When CaF2 (fluorite, Fm-3m) is measured, the formation enthalpy is -1226.4 kJ/mol (298 K). CaF$_2$ (Pnma) was studied in LDA (remark: doubtful: it includes the strain energy of another functional's geometry), where its E$_f$ equals -4.31 eV atom⁻¹. Within EAM (force field), L12 Co$_3$Pt (pressurized to 20 GPa) (remark: without LO-TO splitting) is found to have a highest-frequency Γ mode without LO–TO splitting of 327 1/cm. Experimentally, BiTaO4 (Pnna) has a volume of 13.72 Å³/atom (diffraction). Within GGA-PBE, BiTaO$_4$ (Cmmm) is found to have a mean atomic volume of 14.5 Å3/atom. Ni$_2$Cu$_5$ (C2/m) ((001)-plane biaxial strain: +2.4%) was studied in GGA-PBEsol, where its distance from Cu to its farthest first-shell neighbor equals 2.586 angstrom and its out-of-plane strain ε$_⊥$ for the (001) orientation equals -2.865 %. Within r²SCAN, Y2TiAlO6 (P4/mmm) is found to have a D(E$_F$) of 0.329 states/eV per atom. Ti$_2$CSn MAX phase (P6$_3$/mmc) was studied in GGA-PBEsol, where its DOS near E$_F$ (about ±0.2 eV) equals 0.452 states/eV per atom. Within r²SCAN, MnFeAs (P-62m) (remark: doubtful) is found to have a DOS near E$_F$ (about ±0.2 eV) of 0.375 states/eV per atom and a degree of spin polarisation around E$_F$ of 37.82 %. In the lab, InF3 (R-3c) shows a band gap of 8.2 eV. Within HSE06@PBE, InF$_3$ (Pm$\bar{3}$m) is found to have a theoretical bandgap energy of 5.76 eV.